As measured, bulk BP (F-43m) has a band gap of 2.1 eV. Within WC, the (10-10) surface plane of wurtzite BP (space group P63mc) (11.0 Å film) is found to have a computed band gap of 0.56 eV.

A neutral selenium vacancy defect (Vac_{Se}) (site 2 of 3) in NbWSe3Te (space group P3m1) (24-atom cell) was studied in rVV10, where its mean outward shift of the defect site's first shell of neighbours equals 0.220 Å and its largest shift of a host atom equals 0.327 Å.

The (11-20) surface plane of CuPt-ordered Ga0.5Al0.5As (4.0 Å film) was studied in PBE, where its ionization energy equals 5.33 eV.

The (100) surface plane of Ti2Mo3 (space group C2/m) (19.0 Å film) was studied in LDA, where its work function equals 3.68 eV.

A neutral Si-on-Ge antisite in zinc-blende SiGe (space group F-43m) (32-atom cell) was studied in PBEsol, where its mean outward shift of the defect site's first shell of neighbours equals -0.039 Å and its largest shift of a host atom equals 0.039 Å.

Within GFN1-xTB (tight binding), Bi substituting for Sn in SnGeSi8 (space group R3m) (1 in 4) is found to have a computed widest gap near the Fermi level of 0.272 eV and a computed gap between filled and empty levels of 0.000 eV.

MnNi2Ge2 (space group Cmcm) was studied in PBEsol, where its density of states within about 0.2 eV of the Fermi level equals 0.439 states/eV per atom, its spin polarisation near the Fermi level equals 6.62 % and its largest spin moment on one atom equals 3.440 μB.

Within PBE+D4, the (11-20) surface of CdZnTe2 (space group P3m1) (4.5 Å film) is found to have a surface energy of 0.31 J/m².